Computed values

* NbTa2 [P4/nmm]: LDA average volume per atom 17.2 Å³/atom
* HgCd2STe2 [Cm]: PBEsol (remark: without LO-TO splitting) maximum zone-center phonon frequency (no LO-TO splitting) 258 1/cm
* AsSr2 [I4/mmm]: r2SCAN cell parameter a 4.834 Å, lattice constant c 16.87 Å, crystallographic density Dx 4.214 g/cm3, average nearest-neighbor distance 3.186 Å, mean nearest-neighbor distance dNN(Sr) 3.216 Å
* Ti4Pt4Sn3Si [P-43m]: PET-OMAD-S (machine-learned potential) formation energy from the elements -0.88 eV/atom
* TiRh4Al3 [P4/mmm]: LDA average volume per atom 13.2 Å³/atom
* YNaOS [R-3m]: HSE06 CBM effective mass 0.42 m_0
* cristobalite-type BO4P: PBEsol Hill shear modulus 59.32 GPa, VRH Young's modulus 131.6 GPa, elastic stiffness c11 144.5 GPa, elastic stiffness c12 -38.80 GPa, elastic stiffness c13 42.90 GPa
* ordered Hg0.75Cd0.25S0.5Se0.5 [Cmm2], cell parameters taken from Hg3ZnS2Se2: r2SCAN average nearest-neighbor distance 2.532 Å, average nearest-neighbor distance at the 4-coordinate Cd site 2.548 Å
* CuPtW2 [P4/mmm]: HSE06 (remark: without LO-TO splitting) maximum zone-center phonon frequency (no LO-TO splitting) 207 1/cm
* ordered Cu2SiTe2.5S0.5 [Cm]: PBEsol formation energy from the elements -0.08 eV/atom
* As2HgNa2Rb2 [R-3m]: mBEEF average volume per atom 36.0 Å³/atom
* Ag2CaGe2 [I4/mmm], -1% [110] uniaxial strain: r2SCAN average volume per atom 20.3 Å³/atom; vs experiment: unstrained Ag2CaGe2 (I4/mmm): volume 20.49 Å³/atom (diffraction)
* B2 CoGa [Pm-3m]: BLYP DOS within ~0.4 eV of EF 0.724 states/eV per atom
* InGaPAs [R3m], -4.5% biaxial strain in the (0001) plane, other dimensions held: HSE06 (remark: without LO-TO splitting) maximum zone-center phonon frequency (no LO-TO splitting) 397 1/cm
* CdZnS2 [I-42d]: PBEsol formation energy from the elements -0.73 eV/atom
* delafossite AgAlO2 [R-3m], -0.75% biaxial strain in the (10-10) plane: r2SCAN elastic strain energy 1.907 meV/atom, mean in-plane normal stress in the tension-positive convention -3.458 GPa
* 8H-ZnS [P63mc], -2.4% biaxial strain in the (10-10) plane: Stillinger-Weber (force field) (remark: without LO-TO splitting) maximum zone-center phonon frequency (no LO-TO splitting) 481 1/cm; vs experiment: unstrained ZnS (F-43m): highest zone-centre phonon 276.9 cm⁻¹ (inelastic neutron scattering at room temperature)
* BaNi2O7Sn2 [I4/mmm]: AM05 (remark: not the ground state) net spin moment 0.31 μB per atom
* Ti4O5 [I4/m]: r2SCAN cell parameter a 6.595 Å, lattice constant c 4.144 Å, crystallographic density Dx 5.002 g/cm3, average nearest-neighbor distance 2.034 Å; vs experiment: a = 6.594 Å (ordered tetragonal superstructure, long annealed at 700 and 400 C)
* GeSi7 [R3]: GFN1-xTB (tight binding) DOS within ~0.2 eV of EF 0.118 states/eV per atom
* ordered Mg0.2Cd0.8O [I4/m], (100) biaxial strain, ε = +1%: vdW-DF calculated direct gap Eg,dir 1.288 eV
* CPdV2 [R3m]: PET-OMat-S (machine-learned potential) elastic stiffness c44 52.01 GPa, ν (Hill average) 0.312, longitudinal wave velocity of the polycrystalline aggregate 6.250 km s⁻¹, isotropic aggregate VS 3.267 km s⁻¹, Debye temperature from elastic constants 475.7 K
* MgO [Pm-3m]: AFQMC cohesive energy 4.335 eV/atom; vs experiment: MgO (Fm-3m): cohesive energy 1000 kJ/mol, or 5.182 eV per atom (enthalpy of atomization)
* CN3Zr4 [P-3m1]: r2SCAN average volume per atom 12.3 Å³/atom
* ordered Cd0.5Mg0.5Se0.25Te0.75 [R3m]: r2SCAN CBM effective mass 0.15 m_0
* CClGeO2 [C2/m], cell parameters taken from PbCO2Cl: r2SCAN calculated direct gap Eg,dir 2.828 eV
* Cu2S3SeSnZn [P1]: HSE06 calculated direct gap Eg,dir 1.197 eV
* GaSi2Ge [R3m]: r2SCAN average volume per atom 18.1 Å³/atom
* IrRu5Ti2 [Amm2]: r2SCAN+D3(BJ)-ATM DOS within ~0.2 eV of EF 1.045 states/eV per atom
* ordered InP0.8Sb0.2 [Imm2], (100) biaxial strain, ε = -2.4%: r2SCAN elastic strain energy 12.33 meV/atom, mean in-plane normal stress in the tension-positive convention -3.040 GPa
* Sc5Te [P4/mmm]: AM05 calculated electronic band gap 0.00 eV
* Ge2PbSn3 [I-4m2]: PBEsol average volume per atom 31.6 Å³/atom